Computed values

Q: What does SCC-DFTB (tight binding) give for 4H-Ag [P6_3/mmc]?
A: The mean atomic volume is 19 Å3/atom.
Measurements on it find a volume of 18.04 Å³/atom (diffraction).

Q: What does PBEsol give for the (100) face of cadmium zinc oxide CdZn2O3 [I-4m2] (5.0 Å slab)?
A: The theoretical E_g is 0.9 eV.

Q: What does r2SCAN give for a substitutional phosphorus impurity at the nitrogen site (next to 1 C) in MnC4N6 [P4_2/mnm] (site fraction 1/24) (remark: not the ground state)?
A: The total spin moment m_s of the cell is 20 Bohr magnetons and the largest atomic spin magnetic moment is 4.361 Bohr magnetons.

Q: What does HSE06 give for a neutral calcium-on-antimony antisite defect in Ca2MnSbO6 [C2/m] (simulation box of 40 atoms) (remark: not the ground state; doubtful)?
A: The theoretical largest energy gap near the Fermi level is 0.980 eV.

Task: estimate the r2SCAN result for a (001) film of ZrTiSi (about 7 Å thick (on the ordered crystal's own axes)).
Answer: electron work function 3.1 eV

Task: estimate the r2SCAN result for Mn substituting for Li in LiH2AsOF6 [Imma] (1 in 4) (remark: doubtful: two programs disagree under PBEsol).
Answer: energy of substitution 2.4 eV

Q: What does HSE06 give for a (010) film of TiIr (about 8 Å thick ({110} on the underlying tetragonal axes), with Co for the outermost Ir)?
A: The DOS within ~0.2 eV of E_F is 0.611 states/eV per atom.

Task: estimate the HSE06 result for Nb4Mo2SiGe3 [Amm2].
Answer: theoretical E_g 0.0 eV

Q: What does HSE12s give for CuIn4MnSe8 [R3m]?
A: The largest atomic spin magnetic moment is 4.399 Bohr magnetons.

Task: estimate the HSEsol result for the (111) face of rubidium rhenium chloride Rb2ReCl6 [Fm-3m] (5.7 Å slab) (remark: not the ground state; doubtful: it includes the strain energy of another functional's geometry).
Answer: surface energy 0.1 J/m²

Task: estimate the r2SCAN result for Ti5SbP2 [I4/mcm].
Answer: formation energy from the elements -1.1 eV/atom

Task: estimate the r2SCAN result for a (001)-oriented film of barium lanthanum oxide Ba2LaO3 (film thickness ~12 Å, plane indexed on the ordered lattice, Sr replacing the outermost Ba atoms).
Answer: electron work function 2.9 eV